Calculated properties

| Crystal | Symmetry | Case | Method | Remark | Calculated bandgap [eV] | experiment |
|---|---|---|---|---|---|---|
| Tl2PdF6(110) surface | #225 | 12.1 Å thick | HSE06 | - | 3.8 | - |
| Hf3Pd2In3 | P-62m | - | TASK | - | 0.0 | - |
| Fe2Sc3Mg | #123 | - | HSE06 | - | 0.0 | - |
| Y8P4Te3Se | #44 | - | GGA-PBEsol | - | 0.0 | - |
| UCdO4 | Cmmm | (010) surface, 7.1 Å film | HSE06 | - | 3.8 | - |
| Cu3AsTe4(010) surface | #31 | 14.3 Å thick | HISS | - | 0.0 | - |
| PdRu3Zr2Si3(010) surface | #38 | 10.9 Å thick | HSE06 | - | 0.0 | - |
| ReTaSi | #189 | - | LDA | - | 0.0 | ReTaSi (Ima2): band gap 0 eV (a metal, no gap) |
| GaKH2(001) surface | #63 | 4.5 Å thick | HSE06 | - | 1.9 | - |
| Al4NiPtRu2(110) surface | #99 | 6.4 Å thick | HSE06 | - | 0.0 | - |
| ZnMgO2(100) surface | #51 | 10.6 Å thick | LDA | - | 2.3 | ZnMgO2 (alloy, P63mc): band gap 4.5 eV (film) |
| CoAs2O6 | P-31m | - | HISS | not the ground state | 5.5 | - |